Calculations on Ba2AlGa3O8 (No. 1) with PBEsol yield a crystallographic density Dx of 4.910 g/cm3, a mean NN distance of 1.930 angstrom, a lattice constant a of 5.284 angstrom, a b lattice parameter of 5.312 angstrom, a cell parameter along the c axis of 8.855 angstrom and an average nearest-neighbor distance around Al (CN = 4) of 1.768 angstrom. With PBEsol, we obtain for Cu2SnS2Se (No. 36) a Hill-averaged shear modulus GH of 25.93 GPa, an E_VRH of 69.59 GPa, a Poisson's ratio (Voigt–Reuss–Hill average) of 0.342, a longitudinal sound speed in the polycrystalline material of 4.538 km/s, a transverse sound velocity vt of the polycrystalline aggregate of 2.224 km/s and a Debye characteristic temperature from elastic data of 271.6 K. With r²SCAN, we obtain for Li2SnGeSe4 (No. 8) an E_f of -0.8 eV per atom. Calculations on La10CuAu (No. 139) with BEEF-vdW yield an atomic volume of 34 Å3/atom. Calculations on w-BN (+3.38% shear deformation between [1-100] and [11-20]) with MACE-MPA-0+D3(BJ) (machine-learned potential) (remark: without LO-TO splitting) yield an ω_max(Γ) of 1097 cm-1. In experiments on unstrained BN (hexagonal, AA' stacking, P63/mmc), the highest zone-centre phonon is 1366 cm⁻¹ (Raman spectroscopy). With PBEsol, we obtain for Au3VTe4 (No. 215) a compression modulus of 29 GPa. Calculations on Ti4GaSn (No. 187) with mBEEF yield a density of states within about 0.2 eV of the Fermi energy of 0.953 states/eV per atom. With PBEsol, we obtain for Ti4Co7Ni (No. 10) (at 5 GPa) a lowest zone-center optical phonon frequency (negative if imaginary) of -52.26 cm-1. With r²SCAN, we obtain for NiSiP (F-43m) (on the lattice of NiAlP) a density of states within about 0.2 eV of the Fermi energy of 0.513 states/eV per atom, a mean carrier speed at the Fermi energy of 5.776 10⁵ m/s, a largest local spin magnetic moment μ_spin of 0.000 μ_B, a Drude ħω_p (rms average over x, y and z) of 6.135 eV and a product of resistivity and electron mean free path, averaged over directions of 8.461 10⁻¹⁶ Ω m². Calculations on Zr3N4 (No. 166) ((0001) biaxial strain, ε = +1.6%) with PET-OMAD-S (machine-learned potential) yield an elastic strain energy of 8.774 meV/atom and an average of the two in-plane principal stresses (tension taken as positive) of 6.946 GPa. With PBEsol, we obtain for V5Ni (No. 10) ((001) biaxial strain, ε = +1.5%) (remark: doubtful: it relaxed to a cell whose proportions differ from the given one's by over 8%; without LO-TO splitting) an ω_max(Γ) of 297 cm-1. With WC, we obtain for D022 TaPd3 (uniaxial [100] strain of +1.2%) a density of states within about 0.2 eV of the Fermi energy of 0.368 states/eV per atom and a mean carrier speed at the Fermi energy of 5.201 10⁵ m/s.